formula & space group & system & functional & remark & result & observed \\
\hline
YMgCo$_{2}$Ni$_{2}$ & Imm2 & - & r2SCAN & - & cell volume per atom 14.3 Å³/atom & - \\
W$_{8}$Cr & I4/mmm & hafnium dissolved at low concentration & r2SCAN & - & ΔH$_{sol}$(Hf) -0.33 eV; ΔH$_{sol}$(Hf) at saturation 0.17 eV; misfit volume of Hf 7.6 Å3 & - \\
DyZrSb & I4/mmm & (001) surface & RPBE & - & RPBE adsorption energy of H -0.28 eV; RPBE adsorption energy of S -1.99 eV; difference in energy of adsorption (H minus S) at the GGA-RPBE level 1.71 eV & - \\
Cd$_{4}$TeSe$_{3}$ & Pmm2 & - & HSE06 & - & calculated direct band gap 1.24 eV; calculated band-gap energy (incl. SOC) 1.09 eV; density 5.55 g/cc; decomposition energy (negative if stable) 10 meV atom⁻¹ & - \\
AcSiSe$_{3}$(1 0 $\bar{2}$) & P2$_{1}$/c & - & r²SCAN+rVV10 & - & specific surface energy 0.51 J m⁻² & - \\
Ti$_{5}$VC$_{6}$ & C2/m & - & r2SCAN & - & net magnetic moment μ 0.00 μB/atom & - \\
In$_{2}$SnSe & P$\bar{3}$m1 & - & r²SCAN+rVV10 & - & net magnetic moment μ 0.00 μB/atom & - \\
VPd$_{3}$ & Pm$\bar{3}$m & - & r2SCAN & - & shear modulus 87 GPa; Young modulus 227 GPa & VPd3 (I4/mmm): shear modulus 75.5 GPa (ultrasonic sound velocities at 10 MHz) \\
BaMnTeO$_{6}$ & P312 & - & HSE06 & - & calculated direct band gap 4.27 eV & - \\
Cs$_{12}$MnIr$_{3}$F$_{28}$(1 0 0) & Immm & - & r2SCAN & - & specific surface energy 0.21 J m⁻² & - \\
Ta$_{7}$Nb$_{8}$C$_{16}$Bi & P$\bar{1}$ & - & r2SCAN & - & lowest optical phonon frequency at Γ 83 cm⁻¹; maximum phonon frequency ω$_{max}$ at the Gamma point (no NAC) 668 cm⁻¹ & - \\
double perovskite Sr$_{2}$CaTeO$_{6}$ & - & - & r2SCAN & - & cell volume per atom 13.9 Å³/atom & volume 13.91 Å³/atom (diffraction) \\
Mn$_{3}$InN & Pm$\bar{3}$m & - & PBEsol & - & shear modulus 122 GPa; Young modulus 302 GPa & - \\
MnRh$_{16}$Pt$_{7}$(1 1 $\bar{1}$) & Cm & - & r2SCAN & - & specific surface energy 2.45 J m⁻² & - \\
InIr$_{2}$O$_{6}$ & P2$_{1}$/m & - & SCAN & - & formation energy -1.08 eV per atom & - \\
Y$_{2}$ScS$_{3}$ & P$\bar{3}$m1 & - & r2SCAN & - & density 4.42 g/cc; decomposition energy (negative if stable) 17 meV atom⁻¹; cohesive energy E$_{c}$ 5.72 eV per atom; N(E$_{F}$) 0.48 per eV per atom & - \\
Ba$_{2}$CrN$_{3}$ & Cmce & - & r2SCAN & - & incompressibility 82 GPa & - \\
MoTc$_{2}$B(0 1 0) & Cmcm & - & r2SCAN & - & workfunction 5.01 eV & - \\
CuAl7Ti8N16 & P-1 & (031) surface & PBEsol & - & specific surface energy 1.39 J m⁻² & - \\
Cu2ZnSiTe2Se2 & P1 & - & HSE06+D3 & - & formation energy -0.36 eV per atom & - \\
Hg$_{3}$ZnS$_{4}$ & P$\bar{4}$3m & - & r2SCAN & - & formation energy -0.39 eV per atom & - \\
ErNiSi$_{3}$(1 3 1) & Cmmm & - & r2SCAN & on (131), next to Ni & kinetic barrier to dissociation of surface-bound CH$_{4}$ with the r2SCAN meta-GGA 1.12 eV; kinetic barrier to dissociative adsorption of CH$_{4}$ gas with the r2SCAN meta-GGA 0.901 eV; TS energy for CH$_{4}$ bond scission calculated with the r2SCAN meta-GGA 0.90 eV & - \\
Ti$_{6}$C$_{2}$N(2 1 1) & P4$_{2}$/mnm & - & r2SCAN & - & workfunction 3.35 eV & - \\
PdGa$_{7}$Al$_{8}$Sb$_{16}$ & P1 & - & PBEsol & - & density 4.98 g/cc; decomposition energy (negative if stable) 77 meV atom⁻¹; N(E$_{F}$) 0.30 per eV per atom & - \\
Li$_{2}$CuSn & Fm$\bar{3}$m & - & r2SCAN & - & cell volume per atom 15.2 Å³/atom & Li2CuSn (F-43m): volume 15.49 Å³/atom (diffraction) \\
Y$_{5}$GaSe$_{4}$ & I4/m & neutral V$_{\mathrm{Y}}$ defect, Y-rich & r2SCAN & - & formation energy E$_{f}$ 2.00 eV & - \\
Ti2V2C3 & C2/m & dilute S solute & r2SCAN & - & ΔH$_{sol}$(S on C site) -0.63 eV; heat of solution of sulfur on the carbon sublattice at the solubility limit 2.26 eV; misfit volume of substitutional sulfur on the carbon sublattice 9.4 Å3 & - \\
Ca7ZnIn16O32 & P-43m & - & r²SCANh & - & net magnetic moment μ 0.00 μB/atom & - \\
Y$_{2}$AgS & Cmcm & - & r2SCAN & - & incompressibility 82 GPa & - \\
Hf$_{7}$SiO$_{16}$(0 1 0) & Pc & - & r2SCAN & perhaps lowered by a distortion & specific surface energy 1.89 J m⁻² & - \\
CuHg$_{2}$InS$_{4}$ & I$\bar{4}$ & - & r²SCAN+rVV10 & - & shear modulus 19 GPa; Young modulus 52 GPa & - \\
Sr$_{3}$Hf$_{2}$O$_{7}$ & Ccce & - & HSE06 & - & calculated direct band gap 5.79 eV & - \\